First-principles data

[r2SCAN] monoclinic FeGaO4 (P21/c) (remark: not the ground state): volume = 9.5 Å³/atom
[r2SCAN] Zr4Pd5In (P4/mmm), -1% uniaxial strain along [110]: volume = 18.5 Å³/atom
[r2SCAN] hexagonal zinc monosulfide (ZnS) (P63mc), (0001) biaxial strain, ε = +3%: volume = 20.4 Å³/atom; vs observed: unstrained ZnS (16-layer polytype, P63mc): volume 19.78 Å³/atom (diffraction)
[r2SCAN] orthorhombic Nb15Co (Cmmm): volume = 17.5 Å³/atom